First-principles data

CuPt-ordered In₀.₅Ga₀.₅Sb, neutral interstitial lithium atom, 28-atom cell by PBEsol -> mean density of states in a window of roughly ±0.4 eV centred on EF 0.179 states/eV per atom
O₆V₂W (P4₂/mnm) by r2SCAN -> mean density of states in a window of roughly ±0.4 eV centred on EF 0.367 states/eV per atom, spin polarization P close to the Fermi level 99.17 %, max. atomic spin moment ms 1.564 μB; vs observed: ordered moment 0.9 μB (for V, neutron powder diffraction)